Computed values

Ca12Al14O33 [I-4] was studied in HSE06+D3, where its calculated direct band gap equals 3.28 eV. When Ca12Al14O33 (C12A7, I-43d) is measured, the band gap is 7.0 eV. cubic double perovskite Ba2MgWO6 was studied in r2SCAN, where its high-frequency dielectric constant ε_∞ equals 4.22. Within r2SCAN, Na2SrGeS4 [R3c] is found to have an enthalpy of formation of -1.39 eV per atom. η-Ti4Ni2O was studied in optB88-vdW, where its cell length a equals 11.292 Å. In the lab, it shows a = 11.328 Å (X-ray and neutron powder diffraction).